Simulation summary

monoclinic AgAsSe (space group P21/m) was studied in HSE06 (remark: doubtful: it includes the strain energy of another functional's geometry), where its formation energy per atom equals -0.09 eV/atom.
Within PET-OMat-S (machine-learned potential), orthorhombic ScPd5Ge2 (space group Immm) is found to have a formation energy per atom of -0.56 eV/atom.
tetragonal MgZrAu (space group P4/nmm) was studied in PET-OMat-S (machine-learned potential), where its formation energy per atom equals -0.44 eV/atom.
monoclinic CoNi2Pt3Al6 (space group Pm) was studied in HSE06, where its formation energy per atom equals -0.85 eV/atom.
Experimentally, LaFeO3 (Pnma) has a formation enthalpy of -1351 kJ/mol, or -2.801 eV/atom (compiled experimental thermochemistry). cubic LaFeO3 (space group Pm-3m) was studied in HSE06 (remark: doubtful: it includes the strain energy of another functional's geometry), where its formation energy per atom equals -2.60 eV/atom.
rhombohedral BaTiP2 (space group R-3m) was studied in RPA@r²SCAN, where its formation energy per atom equals -1.02 eV/atom.
NbPd5Si (space group P4/mmm) was studied in PBEsol, where its formation energy per atom equals -0.54 eV/atom.
Sr2AuAl (space group R3m) was studied in r2SCAN, where its formation energy per atom equals -0.52 eV/atom.
Within PBEsol, monoclinic Ag4CuIn3 (space group P2/m) is found to have a formation energy per atom of 0.02 eV/atom.
Experimentally, USb2 (P4/nmm) has a formation enthalpy of -176 kJ/mol (at 298 K, from a table of recommended values). USb2 (space group P4/nmm) was studied in r2SCAN, where its formation energy per atom equals -0.51 eV/atom.
rhombohedral CoPdS3 (space group R3c) was studied in PBEsol, where its formation energy per atom equals -0.37 eV/atom.
TiMnTe4 (space group C2/m) was studied in HSE06 (remark: doubtful: it includes the strain energy of another functional's geometry), where its formation energy per atom equals -0.56 eV/atom.